Computed values

Compound; Space group; Case; measured; Functional; Volume per atom [Å³/atom]
ScAuTe2; R-3m; -; -; r²SCAN+rVV10; 26.0
TaAg2LiSe4; I-4, no. 82; -; -; HSE; 26.4
AgSb2Br12; P-1, no. 2; -; -; r²SCAN+D3(BJ); 30.7
Pd2PtCo; Pmm2, no. 25; -; -; MACE-MPA-0 (machine-learned potential); 14.5
C6H16Cu2N2O12; P-1, no. 2; at 0.5 GPa; C6H16Cu2N2O12 (P-1) at ambient pressure: volume 9.22 Å³/atom (293 K, diffraction); rev-vdW-DF2; 9.0
PtCo5Al6; Cmmm; -; -; SevenNet-l3i5 (machine-learned potential); 12.1
AlB2-type zirconium diboride; -; -1% uniaxial strain parallel to [1-100]; unstrained ZrB2 (P6/mmm): volume 10.18 Å³/atom (diffraction); GGA-PBEsol; 10.0
Ag3W5; C2/m, no. 12; -; -; r²SCAN; 16.4
Ga3Au5; P4/mmm, no. 123; -; -; GGA-PBEsol; 16.8
ZrIn3Bi3Te8; R-3m, no. 166; -; -; r²SCAN; 34.9
RuCaBa2Se6; I4/m, no. 87; -; -; SevenNet-0 (machine-learned potential); 28.3
Mo8V; I4/mmm, no. 139; +1.6% equibiaxial strain in (001); -; LDA; 15.1
SnIn7Pt4Rh2; Pm, no. 6; -0.8% uniaxial strain parallel to [100]; -; GGA-PBEsol; 20.5
cesium diuranate (Cs2U2O7); C2/m, no. 12; -; -; GGA-PBEsol; 19.5
ordered Zn0.4Cd0.2Hg0.4Se0.4Te0.6; P1, no. 1; P1 ordered phase, 59% dissimilar pairs; -; Stillinger-Weber (force field); 29.2
CdSnMg2Se4; C2/m, no. 12; -; -; r²SCAN; 22.9